MACE-MPA-0 (machine-learned potential) gives 211 MAX phase Zr2AlC ((0001) in-plane biaxial strain of -3%) an energy relative to the unstrained cell of 26.31 meV/atom and a mean in-plane stress, positive in tension of -8.269 GPa.
GGA-PBE predicts that MoCo2B4 (Immm, no. 71) ([001] axis strained uniaxially by -3%) has a volume of 8.1 Å³ per atom. Experiment gives unstrained MoCo2B4 (Immm) a volume of 8.34 Å³/atom (diffraction).
WC gives a 2D sheet of TiF3 (+2% equibiaxial in-plane strain) a net moment of 0.25 μB per atom.
GGA-PBEsol predicts that LiFeP2O7 (P21, no. 4) ((001) in-plane biaxial strain of +3%) has a volume of 12.3 Å³ per atom. When unstrained LiFeP2O7 (P21) is measured, the volume is 11.60 Å³/atom (diffraction).
GGA-PBE predicts that hexagonal Ta5Si3 (P63/mcm, no. 193) has a volume of 16.2 Å³ per atom. When Ta5Si3 (I4/mcm) is measured, the volume is 15.44 Å³/atom (diffraction).
PBE+D3(BJ) predicts that GaB3SbAs3 (Ima2, no. 46) (remark: doubtful: the gap is so narrow that the bands may be inverted) has a hole mass (harmonic mean over directions) of 0.192 m_e.
GGA-PBEsol predicts that CsO3Cl (Pnma, no. 62) ((001) in-plane biaxial strain of +1.2%) has a volume of 22.3 Å³ per atom. Experiment gives unstrained CsO3Cl (R3m) a volume of 19.67 Å³/atom (298 K, diffraction).
HSE gives a 2D sheet of Bi2ScSbSe2Te4 (+6% equibiaxial in-plane strain) a computed smallest direct gap of 1.415 eV.
LDA+SOC gives hexagonal Ge2Sb2Te5 (P-3m1, no. 164) ((0001) biaxial strain, ε∥ = -2.4%, ε⊥ = 0) (remark: doubtful: the gap is so narrow that the bands may be crossed or inverted) a computed smallest direct gap of 0.030 eV. In the lab, unstrained Ge2Sb2Te5 (hexagonal, P-3m1) shows an optical gap of 0.5 eV.
r2SCAN+rVV10 predicts that Ir2NiAg2Cu7 (Pmm2) has an energy of formation of 0.18 eV per atom.
GGA-PBEsol gives β-Co a lattice constant a of 3.462 Å, a density of 9.431 g/cm³ and a mean distance to the nearest neighbour of 2.448 Å. Experiment gives it a = 3.561 Å (cubic) and a density of 8.7 g/cm³ (β, 293 K).
GGA-PBE gives Zr2Ge2TeO (P4mm) (at 10 GPa) a change in volume of -7.942 %.